formula & space group & case & theory & remark & result & observed \\
\hline
GeSiO4 & P-421m & +2.4% biaxial strain in the (001) plane & HSE06@PBE & - & calculated smallest direct gap 4.692 eV & - \\
Ge2Si9C & #156 & (0001) biaxial strain, ε∥ = +1.6%, ε⊥ = 0 & DFT-PBEsol & - & average nearest-neighbor distance 2.274 angstrom; minimum distance from Si to its nearest neighbors 1.926 angstrom; maximum first-shell Si–neighbour separation r_max 2.440 angstrom & - \\
KGdO2 & R-3m & - & WC+U & - & magnetization M 1.75 μ_B/atom & - \\
ordered Mg0.5Zn0.5O & #216 & - & PBE0@PBE & - & calculated band gap 4.26 eV & Mg0.5Zn0.5O (alloy, P63mc): band gap = 4.5 eV (film) \\
hexagonal Lu2O3 & - & - & LAK & - & atomic volume 13.1 Å³/atom & Lu2O3 (I213): volume = 13.94 Å³/atom (diffraction) \\
ordered Sn0.5Ge0.5O & #129 & +4.5% isotropic strain within the (001) plane & r2SCAN+rVV10 & - & strain energy per atom 38.42 meV per atom; average in-plane stress (tensile positive) 8.395 GPa & - \\
TaSiC2 & #186 & - & DFT-r2SCAN & - & density of states at the Fermi level 0.330 states/eV per atom & - \\
TiSi2O6 & #5 & +0.75% isotropic strain within the (001) plane & rigid-ion Morse (force field) & without LO-TO splitting & maximum zone-center phonon frequency (no LO-TO splitting) 1033 cm-1 & - \\
tetragonal perovskite KNbO3 & - & +0.75% isotropic strain within the (001) plane & GW (G0W0 from PBE) & - & calculated band gap 2.63 eV & - \\
InGa3Al2N6 & #8 & +2% isotropic strain within the (001) plane & DFT-PBE & - & strain energy per atom 9.078 meV per atom; average in-plane stress (tensile positive) 5.913 GPa & - \\
BaBiO3 & #221 & R32 starting configuration & DFT-PBE & - & atomic volume 17.7 Å³/atom & BaBiO3 (C2/m): volume = 16.42 Å³/atom (diffraction) \\
InGa3N4 & P63mc & +3.38% shear strain between [1-100] and [0001] & DFT-PBEsol & - & strain energy per atom 3.385 meV per atom; τ 2.612 GPa & - \\